| Formula | Space group | System | measured | Method | Remark | Result |
|---|---|---|---|---|---|---|
| SSeW | P-6m2 | - | - | r2SCAN+D3(BJ) | - | lowest q = 0 optical phonon frequency ν_opt (minus sign if imaginary) 24.25 1/cm |
| TaRhNiMn | I-4m2 | - | - | optB88-vdW | doubtful: it includes the strain energy of another functional's geometry | formation enthalpy -0.29 eV atom⁻¹ |
| In2S3 | Imm2 | -1% uniaxial strain along [100] | unstrained In2S3 (R-3c): volume = 21.83 Å³/atom (diffraction) | PBEsol+D3(BJ) | - | atomic volume 23.9 A^3/atom |
| CaCl2-type O2Pt | - | - | - | SG4 | - | atomic volume 10.6 A^3/atom |
| Cl3K2Tl | Immm | under biaxial strain of +1% in the (100) plane | - | r2SCAN | without LO-TO splitting | maximum zone-center phonon frequency (no LO-TO splitting) 145 1/cm |
| Mg2ZnO3 | C2/c | - | - | PBEsol | - | formation enthalpy -2.31 eV atom⁻¹ |
| Ba2O4V | I4/mmm | under biaxial strain of +3% in the (100) plane | - | HSE06 | - | largest atomic spin magnetic moment 0.848 μB; E_strain 14.29 meV atom⁻¹; ⟨σ∥⟩ (tension positive) 4.676 GPa |
| Ti3In | Pm-3m | - | - | r2SCAN | - | formation enthalpy -0.17 eV atom⁻¹ |